First-principles data

1. SrCaAuSb (F-43m, No. 216), [100] axis strained uniaxially by +0.75%: GW (G0W0 from HSE06) calculated bandgap 0.71 eV
2. SiC (P3m1, No. 156): HSE06 cell length a 3.073 Å, unit-cell parameter c 12.57 Å, calculated density 3.238 g/cc, mean nearest-neighbour distance 1.882 Å; vs experiment: SiC (6H, P63mc): density = 3.211 g/cm³ (theoretical full density)
3. La2PdCu (P4/mmm, No. 123): optB88-vdW Debye temperature from elastic constants 169.5 K
4. TiCuZnAl (F-43m, No. 216), at the lattice parameters of TiPdZnAl: r2SCAN+SOC calculated bandgap 0.00 eV
5. BiGaSO6 (P312): MACE-MPA-0 (machine-learned potential) ΔEf -1.33 eV atom⁻¹
6. PtGaGe (F-43m): vdW-DF3-opt2 average volume per atom 18.0 Å3/atom
7. PbGe3Si (Imm2, No. 44), [010] axis strained uniaxially by +3%: r2SCAN (remark: without LO-TO splitting) maximum zone-center phonon frequency (no LO-TO splitting) 422 cm^-1
8. B7AlN8 (P3m1, No. 156): PBEsol average volume per atom 6.4 Å3/atom
9. ScSbSe3 (P21/m, No. 11): r2SCAN+D3(BJ) cell length a 6.996 Å, cell parameter along the b axis 3.885 Å, unit-cell parameter c 9.637 Å, calculated density 5.117 g/cc, mean nearest-neighbour distance 2.674 Å, conventional-cell β 90.02 °
10. SnTiSiGeO7 (P1, No. 1): r2SCAN average volume per atom 12.2 Å3/atom
11. AlB2N3 (Imm2, No. 44), biaxially strained by +1% in the (010) plane: r2SCAN cell length a 2.751 Å, cell parameter along the b axis 8.143 Å, unit-cell parameter c 3.954 Å, calculated density 3.397 g/cc, mean nearest-neighbour distance 1.617 Å, min. N–1NN distance 1.569 Å
12. Ti2GaN (R-3m, No. 166): PET-OMat-S (machine-learned potential) GH 82.62 GPa, E_Hill 207.7 GPa, single-crystal elastic constant C11 260.7 GPa, single-crystal elastic constant C12 73.13 GPa, single-crystal elastic constant C13 83.74 GPa, single-crystal elastic constant C33 279.1 GPa
13. Sc2PdRh (P4/mmm, No. 123): HSE06 frequency of the lowest Γ-point optical mode (negative values denote imaginary frequencies) 99.09 cm^-1
14. Zn3S2Te (P3m1, No. 156), biaxially strained by -0.5% in the (0001) plane: r2SCAN average volume per atom 22.2 Å3/atom
15. double perovskite Ba2LuSbO6: r2SCAN static relative permittivity 20.3
16. CaMgAu2 (P4/mmm, No. 123), [100], [001] shear strain component = +3.6%: r2SCAN frequency of the lowest Γ-point optical mode (negative values denote imaginary frequencies) 58.79 cm^-1
17. La2W4SiGe3C2 (I4mm), -0.8% uniaxial strain along [110]: PBEsol average volume per atom 16.4 Å3/atom
18. Y2ZnSnN4 (Pm, No. 6): MACE-MPA-0+D3(BJ) (machine-learned potential) bulk modulus 84 GPa
19. Lu4N2S2Se (C2/m, No. 12): vdW-DF-C09 (remark: doubtful: it includes the strain energy of another functional's geometry) ΔEf -2.12 eV atom⁻¹
20. CaPdNiP2 (I-4m2, No. 119), [001] axis strained uniaxially by +2.4%: HSE06 DOS within ~0.2 eV of EF 0.328 states/eV per atom, E(ε) − E(0) 5.046 meV/atom, uniaxial tensile stress (negative in compression) 4.329 GPa
21. Zr5Sn3O16 (P1): PBEsol average electron effective mass 0.54 m_0
22. Li3N (Pm-3m, No. 221), [001] axis strained uniaxially by +2%: PBEsol average volume per atom 14.5 Å3/atom; vs experiment: unstrained Li3N (P6/mmm): volume = 11.36 Å³/atom (diffraction)
23. Ta5Cr (C2/m), +2% uniaxial strain along [001]: HSE06 calculated bandgap 0.00 eV
24. YAlWS6 (P312, No. 149): r2SCAN calculated density 4.233 g/cc, mean nearest-neighbour distance 2.421 Å, cell length a 6.182 Å, unit-cell parameter c 5.832 Å, average distance from the S site to its 2 nearest neighbors 2.384 Å